First-principles data

1. chalcopyrite magnesium germanium arsenide: GLLB-SC calculated band gap 1.6 eV
2. ordered Al2Te1.5Se1.5 (Cm, no. 8), at the lattice parameters of Al4Te3S3: DSH calculated smallest valence-to-conduction band gap at the same k-point 3.248 eV
3. sulfur dioxide (SO2) (Aea2, no. 41): EV93 effective mass of electrons 3.24 mₑ
4. V3Hf3GeSi2 (P-62m): PET-OMat-S (machine-learned potential) ΔEf -0.2 eV/atom
5. Ru-Ir compound RuIr8 (I4/mmm, no. 139): r²SCAN cell parameter a 8.156 Å, unit-cell parameter c 3.844 Å, calculated density 21.28 g/cm³, mean NN distance 2.698 Å, minimum first-shell distance around Ru 2.703 Å, maximum distance from Ru to its first-shell neighbors 2.707 Å
6. wurtzite cadmium sulfide: PBEsol (remark: without LO-TO splitting) highest phonon wavenumber at q = 0 (without LO–TO splitting) 296 cm⁻¹ [measured: CdS (F-43m): highest zone-centre phonon 246 cm⁻¹ (film, 4.1 nm, 100 K, in situ resonant Raman)]
7. TcTlCsFCl5 (P42mc, no. 105): r²SCAN DOS near EF (about ±0.4 eV) 0.877 states/eV per atom, energy relative to the Imm2 ordering -3.276 meV/atom
8. Mg4STe3 (R3m): HSE06 (remark: doubtful: it includes the strain energy of another functional's geometry) ΔEf -1.1 eV/atom
9. α-SnSe (Pnma): r2SCAN+rVV10 cell parameter a 11.59 Å, b-axis length 4.131 Å, unit-cell parameter c 4.572 Å, calculated density 5.996 g/cm³, mean NN distance 2.755 Å, minimum first-shell distance around Sn 2.755 Å [measured: a = 11.502, b = 4.153, c = 4.443 Å (alpha-SnSe, GeS type, orthorhombic Pnma, Pnma setting, powder x-ray diffraction, on the paper's own axes), density 6.13 g/cm³]
10. Ta3Ir2 (P4/mmm): PET-OMAD-S (machine-learned potential) ΔEf -0.4 eV/atom
11. plutonium germanide PuGe3 (Pm-3m, no. 221): PBEsol (remark: not the ground state) DOS near EF (about ±0.4 eV) 1.273 states/eV per atom, max. atomic spin moment ms 4.633 Bohr magnetons
12. ZrNiSi2 (Pmn21): LDA (remark: doubtful: it includes the strain energy of another functional's geometry) ΔEf -0.7 eV/atom
13. rock-salt LuBi (Fm-3m), -1.5% uniaxial strain along [001]: r²SCAN DOS near EF (about ±0.2 eV) 0.115 states/eV per atom, strain-induced change in total energy 3.482 meV/atom, stress along the uniaxial loading direction (positive for tension) -2.291 GPa
14. silver gold selenide Ag3AuSe2 (R32, no. 155): LDA volume 21 Å3/atom [measured: Ag3AuSe2 (I4132): volume 20.62 Å³/atom (diffraction)]
15. titanium telluride Ti5Te4 (I4/m, no. 87), at 0.5 GPa: LDA DOS near EF (about ±0.2 eV) 0.702 states/eV per atom
16. lanthanum yttrium scandium oxide LaY4ScO9 (Cm, no. 8): r²SCAN volume 14 Å3/atom
17. AgCuGeS3 (Cm, no. 8), -2.25% (001) biaxial strain: HSEsol calculated band gap 0.7 eV
18. C10Br8N2 (P21/c, no. 14), at 2 GPa: rVV10 (remark: doubtful) directional harmonic mean hole mass ⟨1/mh*⟩⁻¹ 2.341 mₑ
19. zirconium oxide Zr3O (P6322, no. 182), +3% (11-20) biaxial strain: r²SCAN unit-cell parameter c 5.353 Å, calculated density 6.524 g/cm³, mean NN distance 2.263 Å, minimum first-shell distance around Zr 2.244 Å, maximum distance from Zr to its first-shell neighbors 2.320 Å, strain along the (11-20) plane normal -3.333 % [measured: Zr3O (P6322): a = 5.617, c = 5.185 Å (powder, doped, neutron diffraction)]
20. C2H2N2S2 (Pbca, no. 61), at 4.5 GPa: HSE06+D3(BJ) (remark: doubtful: the cells may differ in a second way, such as a distortion that only some of them made, so their differences needn't come from the stated change) calculated band gap 3.6 eV
21. antiperovskite tetracobalt nitride: GAM total magnetic moment per atom 1.4 μB/atom
22. thortveitite-type scandium pyrogermanate: PBEsol calculated band gap 4.3 eV
23. Co-Ni compound CoNi (P4/nmm, no. 129): r²SCAN DOS near EF (about ±0.2 eV) 0.870 states/eV per atom, Fermi-surface average of vF 3.584 10⁵ m/s, DOS spin polarization near EF -71.28 %, max. atomic spin moment ms 1.942 Bohr magnetons [measured: CoNi (alloy, Fm-3m): ordered moment 1.8 μB (for Co, neutron diffuse scattering)]
24. Mn-V-Rh compound Mn3VRh4 (Im-3m, no. 229): PBEsol DOS near EF (about ±0.2 eV) 0.708 states/eV per atom, DOS spin polarization near EF 39.96 %, G_Hill 86.86 GPa, polycrystalline Young's modulus (Hill) 229.1 GPa, max. atomic spin moment ms 3.567 Bohr magnetons, ν_VRH 0.319